DFT results

| Formula | Space group | Case | Functional | Remark | Result | lab value |
|---|---|---|---|---|---|---|
| Li11Gd2Pb5 | P-3m1 | - | PBE+U | - | cell volume per atom 22.1 Å³ per atom | - |
| Ag2Au3In3Pd4 | P-3m1 | - | vdW-DF-cx | - | average DOS within approximately ±0.4 eV of the Fermi level 0.336 states/eV per atom | - |
| HfSe8VZr2 | Amm2 | - | DFT (PBEsol) | - | maximum local spin moment 1.136 μB | - |
| BrHf2PSi2 | P4mm | - | DFT (PBE) | doubtful | average DOS within approximately ±0.2 eV of the Fermi level 0.145 states/eV per atom | - |
| Al6P2As3Sb | P3m1 | - | PET-OMat-S (machine-learned potential) | without LO-TO splitting | maximum zone-center phonon frequency (no LO-TO splitting) 322 1/cm | - |
| GaScO3 | Cm | on the lattice of GaAlO3 | DFT (PBEsol) | - | average nearest-neighbor distance ⟨dNN⟩ 1.864 Å; average first-shell bond length around the Sc site 1.977 Å | - |
| Se3W | P21/c | - | PET-OMAD-S (machine-learned potential) | - | cell volume per atom 22.1 Å³ per atom | - |
| C5Si2TiV2 | R3m | - | DFT (PBE) | - | E_form -0.06 eV per atom | - |
| CuPt-ordered Ga2AsSb | R3m | -0.75% biaxial strain in the (0001) plane | PET-OMat-S (machine-learned potential) | - | E_strained − E_unstrained 1.113 meV atom⁻¹; mean in-plane stress σ∥ (positive = tensile) -0.894 GPa | - |
| S3Se5W4 | Cm | (100) in-plane biaxial strain of -3.6% | HSE06+D3(BJ) | - | computed E_gap 1.45 eV | - |
| HfS8Zr3 | Amm2 | - | LAK | doubtful: it includes the strain energy of another functional's geometry | E_form -1.57 eV per atom | - |
| Pb3Ru4Si | R3 | - | DFT (PBE) | doubtful: it includes the strain energy of another functional's geometry | E_form 0.37 eV per atom | - |
| rutile O2Sn | - | (001) in-plane biaxial strain of +2% | DFT (PBEsol) | - | lattice parameter along the a axis 4.866 Å; c 3.171 Å; calculated density 6.666 g/cm³; average nearest-neighbor distance ⟨dNN⟩ 2.071 Å; minimum first-shell coordination distance d_min of O 2.071 Å; largest O–ligand distance in the first coordination shell 2.109 Å | unstrained O2Sn (rutile, P42/mnm): a = 4.738, c = 3.188 Å (299 K, X-ray diffraction); unstrained O2Sn (tetragonal, P42/mnm): density 6950 kg/m³, or 6.95 g/cm³ (293 K) |
| PtCo2Ni | P4/mmm | on the lattice of FeCo2Ni | WC | - | magnetic moment per atom 1.11 Bohr magnetons per atom | - |
| hexagonal CsMgCl3 | P63/mmc | -3.6% biaxial strain in the (0001) plane | DFT (PBE) | - | lattice parameter along the a axis 7.179 Å; c 6.298 Å; calculated density 3.114 g/cm³; average nearest-neighbor distance ⟨dNN⟩ 2.728 Å; minimum first-shell coordination distance d_min of Cs 3.591 Å; largest Cs–ligand distance in the first coordination shell 3.834 Å | unstrained CsMgCl3 (P63/mmc): a = 7.26, c = 6.18 Å (single crystal, single-crystal X-ray diffraction); unstrained CsMgCl3 (hexagonal, CsNiCl3 type, P63/mmc): density 3.09 g/cm³ (single crystal, X-ray density) |
| BaO2Sr | Imma | atomic ordering with P-1 symmetry | rigid-ion Morse (force field) | - | energy per atom referenced to the R-3m atomic arrangement 14.90 meV atom⁻¹ | - |
| Be3Mn | Pm-3m | - | DFT (r2SCAN) | - | average DOS within approximately ±0.2 eV of the Fermi level 0.321 states/eV per atom; mean Fermi velocity ⟨vF⟩ 4.951 10⁵ m/s; spin polarisation near the Fermi level 16.14 %; maximum local spin moment 1.674 μB | - |
| PbZrO3 | Amm2 | +1.5% uniaxial strain along [010] | WC | - | computed Eg (direct) 2.835 eV | - |
| orthorhombic ZnGeN2 | Pna21 | -1.2% biaxial strain in the (010) plane | HSE06@PBE | - | computed E_gap 3.11 eV | unstrained ZnGeN2 (Pna21): band gap 3.3 eV (approximate value) |
| NbMo2ReS8 | P-6m2 | - | PET-OMat-S (machine-learned potential) | doubtful: it includes the strain energy of another functional's geometry | E_form -0.74 eV per atom | - |
| FLi | Fm-3m | - | DFT (LDA) | - | cell volume per atom 7.5 Å³ per atom | volume 8.17 Å³/atom (diffraction) |
| As2LaLiV | Pmmm | (100) in-plane biaxial strain of +1.2% | DFT (PBEsol) | - | magnetic moment per atom 0.42 Bohr magnetons per atom | - |
| WMoSe3Te | P3m1 | -3% uniaxial strain along [1-100] | SevenNet-l3i5+D3(BJ) (machine-learned potential) | - | cell volume per atom 20.8 Å³ per atom | - |
| As3In6P2Sb | Cm | - | DFT (PBE) | doubtful: it includes the strain energy of another functional's geometry | E_form -0.19 eV per atom | - |
| AgMgY6 | P-6m2 | - | SevenNet-l3i5 (machine-learned potential) | - | cell volume per atom 29.2 Å³ per atom | - |
| SiC | P3m1 | +0.75% biaxial strain in the (0001) plane | DFT (PBE) | without LO-TO splitting | maximum zone-center phonon frequency (no LO-TO splitting) 901 1/cm | unstrained SiC (3-layer polytype, F-43m): highest zone-centre phonon 795 cm⁻¹ (Raman) |
| BPS4 | I222 | ε_biax = +3.6% in the (001) plane, all other strains zero | r2SCAN+D3(BJ) | - | mean in-plane stress σ∥ (positive = tensile) 3.281 GPa | - |
| CdLaLi2 | Fm-3m | - | DFT (r2SCAN) | - | E_form -0.12 eV per atom | - |
| Si3Ge2Sn | P3m1 | +3.6% biaxial strain in the (0001) plane | DFT (PBE) | - | cell volume per atom 25.4 Å³ per atom | - |
| TaRhTe4 | - | sheet | DFT (PBE) | doubtful: the result may owe much to the strain of another method's geometry | computed E_gap 0.00 eV | - |
| AgAlOSe | R3m | - | SevenNet-0 (machine-learned potential) | - | E_form -1.10 eV per atom | - |
| PtCu2 | Fm-3m | on the lattice of PtAl2 | DFT (PBEsol) | - | bulk modulus K 87 GPa | - |